* ordered W0.5Mo0.5STe, As atom occupying a S lattice site (next to 1 Mo and 2 W) in a sheet, 1 in 12: hybrid DFT (HSE06) (remark: doubtful) CBM depth below vacuum 4.28 eV
* Al8Si (space group I4/mmm, tetragonal), Tl atom occupying an Al lattice site (next to 10 Al and 2 Si), 1 in 64: HSEsol D(E) averaged from about 0.4 eV below to about 0.4 eV above E_F 0.358 states/eV per atom
* Al2CuRu3 (space group P-3m1, trigonal): hybrid DFT (HSE06) D(E) averaged from about 0.2 eV below to about 0.2 eV above E_F 0.761 states/eV per atom
* CdBeO2 (space group I-42d, tetragonal), (110) slab, 8.2 Å film: TASK ionization potential (IP) 5.71 eV
* ScSnGe2 (space group Cmcm): DFT (PBEsol) (remark: doubtful: the cell and its end members may not have kept one structure) energy of mixing ΔE_mix (reference states: ScGe3 and ScSn3, both in space group P63/mmc) 12.48 meV atom⁻¹
* LiNaTe (space group Pnma, orthorhombic): hybrid DFT (HSE06) cell parameter a 7.685 Å, lattice parameter b 4.566 Å, c-axis lattice parameter 8.329 Å, mass density 3.580 g/cm3, mean nearest-neighbour (NN) spacing 2.917 Å, shortest interatomic contact 2.800 Å; vs measured: a = 7.74, b = 4.624, c = 8.406 Å (diffraction, on the paper's own axes)
* AuMgCa4 (space group F-43m, cubic): DFT (r2SCAN) formation energy from the elements -0.37 eV per atom
* NiPt4Sr2Si3 (space group P-4m2, tetragonal), neutral Si monovacancy (5-fold site), 30-atom cell: DFT (r2SCAN) mean outward NN displacement Δr around the defect 0.155 Å, maximum displacement of a host atom from its unrelaxed position 0.608 Å
* ordered Mo0.5W0.5Te2 (space group Pmn2_1, orthorhombic): r2SCAN+D3(BJ) mean nearest-neighbour (NN) distance of tungsten for a coordination number of 8 2.782 Å
* CuI2Cl (space group P2_1/m, monoclinic): DFT (LDA) electron band mass 2.29 m_e
* Ni2ZnPb4 (space group C2/m): hybrid DFT (HSE06) D(E) averaged from about 0.4 eV below to about 0.4 eV above E_F 0.370 states/eV per atom
* CrSCl (space group Pmmn, orthorhombic): LDA+U calculated band gap 0.74 eV
* ordered Hf0.5Ti1.5CN (space group P4/mmm, tetragonal), Sn atom occupying a Ti lattice site (next to 4 C and 2 N), 1 in 12: DFT (r2SCAN) cell parameter a 4.418 Å, c-axis lattice parameter 4.370 Å, mean dopant-site bond length (CN = 6) 2.251 Å, volume change per atom 1.884 %
* Hf4GaC2Se (space group P-6m2), Pb substituting for Ga, 1 in 4: hybrid DFT (HSE06) D(E) averaged from about 0.4 eV below to about 0.4 eV above E_F 0.188 states/eV per atom
* TaNbW2Se8 (space group P3m1), neutral Se vacancy (site 1 of 8), 36-atom cell: r2SCAN+rVV10 mean outward NN displacement Δr around the defect 0.468 Å, maximum displacement of a host atom from its unrelaxed position 1.653 Å
* Ba2In2O5 (space group C2/m): hybrid DFT (HSE06) formation energy from the elements -2.10 eV per atom